crystal	space group	system	theory	remark	result	experiment
Zn4OSe3	#215	-	PBEsol, with the gap widened to HSE06's	-	ε_∞ (scissor-corrected to the HSE06 gap) 6.5; static relative permittivity ε_r with the bandgap opened to match HSE06 11.2	-
Cr2SiB2	Cmmm	(010) surface, no spin	r2SCAN meta-GGA	-	surface formation energy 2.0 J/m2	-
chalcopyrite CdSiAs2	I-42d	-	HSE06 hybrid DFT	-	maximum directional lattice thermal conductivity κ_lat at T = 300 K (BTE with HSE06 force constants) 8.77 W m⁻¹ K⁻¹	-
Ag3ZnIn	#198	-	r2SCAN meta-GGA	-	bandwidth of hyperbolic dispersion 0.00 eV; chroma C* 0.0; L* colour parameter 90; a* 0.00; b* value 0.0; smallest principal value of ħω_p 3.82 eV	-
Mg3WO6	#148	temperature: 300	Boltzmann equation in PET-OMat, on a structure that the potential relaxed and DFT didn't	-	MLIP-BTE fraction of phonon thermal conductivity arising from intermode tunneling at 300 K 21.76 %; relative weight of the four-phonon channel in the scattering of phonons that carry heat, from MLIP-based Boltzmann transport at 300 K 6.7 %; phonon MFP at 50% of cumulative κ_L at 300 K from the Boltzmann transport equation with an MLIP 17.6 nm; a-axis lattice thermal conductivity at 300 K (BTE, machine-learned potential) 3.34 W m⁻¹ K⁻¹; κ_L along b at 300 K (BTE, MLIP) 3.34 W m⁻¹ K⁻¹; lattice contribution to the c-axis thermal conductivity at 300 K from Boltzmann transport theory with a machine learning potential (MLP) 3.19 W m⁻¹ K⁻¹	-
La2MgZrO6	#14	-	r²SCAN+U	-	bulk modulus K 148 GPa	-
KClO4	#62	-	HSE06 hybrid DFT	-	calculated energy gap 8.0 eV	band gap 6.0 eV (approximate value)
MgGa2GeN4	#121	-	HISS	-	calculated E_g (HISS) 4.29 eV; calculated HISS minimum direct gap minus fundamental gap 0.00 eV	-
Ni5InAs	P4/mmm	-	r2SCAN meta-GGA	-	density ρ 8.96 g/cc; energy above the convex hull of competing phases 2 meV/atom; atomization energy per atom 4.25 eV/atom; electronic density of states at the Fermi level N(E_F) 0.18 per eV per atom	-
Rh3Cu	#166	-	r2SCAN meta-GGA	-	shear modulus 123 GPa; Young's modulus E 316 GPa	-
Ba3Pt4In4	Immm	-	r2SCAN meta-GGA	-	calculated energy gap 0.0 eV	-
GeTe	#62	gap: HSE06, wavelength: 589, thickness: 500	r²SCAN+D4 with independent particles and HSE06's gap, at long wavelengths	-	zero-frequency IPA refractive index n(0) 4.02; static birefringence Δn (IPA) 0.593	GeTe (distorted rock-salt, R3m): refractive index 6 (electronic part, low-frequency (long-wavelength) limit)
Hf3C2N	#71	-	r2SCAN meta-GGA	-	bandwidth of hyperbolic dispersion 0.00 eV; chroma C* 5; L* colour parameter 57.5; a* 3; b* value -4; smallest principal value of ħω_p 5.60 eV	-
hcp V	#194	-	r2SCAN meta-GGA	-	mean atomic volume 14 A^3/atom	V (Im-3m): volume 13.85 Å³/atom (300 K, diffraction)
Sc3InS6	R3	-	G0W0@r²SCAN (with r²SCAN's spin-orbit coupling added)	-	calculated spin-orbit-corrected G0W0 minimum direct gap 3.13 eV; calculated G₀W₀+SOC gap difference E_g(direct) − E_g(fundamental) 0.39 eV	-
ScAlCO	P63mc	-	a thermal average over PBEsol's bands (fitted to HSE06's)	-	conductivity effective mass of holes from the HSE06 band structure 0.864 m_0	-
AgMg2InS4	Cm	-	r2SCAN meta-GGA	-	density ρ 3.52 g/cc; energy above the convex hull of competing phases 37 meV/atom; atomization energy per atom 3.65 eV/atom	-
Co8GaGe7	#146	double counting: fixed, bands: r2scan, kelvin: 600	r²SCAN+DMFT at 600 K with a fixed double counting, paramagnetic, with an assumed rate for phonons	with mostly assumed scattering	electrical resistivity at 600 K from dynamical mean-field theory 250 μΩ cm; DMFT Seebeck coefficient at 600 K -7.4 μV/K	-
La2ZnNiO6	#148	-	r²SCAN+U	-	formation energy -2.6 eV/atom	-
Fe2Co2Ge	#166	-	r2SCAN meta-GGA	-	shear modulus 103 GPa; Young's modulus E 263 GPa	-
LuRu6P4 (10-10) surface	#187	-	r2SCAN meta-GGA	-	surface formation energy 2.3 J/m2	-
TaNbW	#42	-	Eliashberg theory (on r²SCAN's linear response, with PBEsol's spin-orbit correction)	-	r2SCAN superconducting coherence length in the clean limit, including any spin-orbit correction 201 nm; λ⟨ω²⟩ 198 meV²; Allen-Dynes logarithmic average frequency ω_ln (r2SCAN, any SOC correction included) 15.2 meV	-
NbPt6Ga	#123	-	r2SCAN meta-GGA	-	density ρ 18.04 g/cc; energy above the convex hull of competing phases 4 meV/atom; atomization energy per atom 6.03 eV/atom; electronic density of states at the Fermi level N(E_F) 0.22 per eV per atom	-
Ag2In2Te3Se	#5	-	r²SCAN+rVV10	-	aa component of the lattice thermal conductivity tensor at 300 K (BTE with r2SCAN force constants) 1.16 W m⁻¹ K⁻¹; component of the lattice thermal conductivity tensor along b at 300 K (DFT-r2SCAN, BTE) 1.07 W m⁻¹ K⁻¹; κ_L along c at 300 K (r2SCAN-BTE) 1.11 W m⁻¹ K⁻¹; phonon mean free path at 50% cumulative lattice thermal conductivity at 300 K (BTE, r2SCAN) 51.2 nm; r2SCAN-BTE orientationally averaged lattice thermal conductivity at 300 K in the isotopically pure limit 1.11 W m⁻¹ K⁻¹; four-phonon scattering rate of heat-carrying phonons normalized to their total rate at 300 K (Boltzmann equation, r2SCAN functional) 29.2 %	-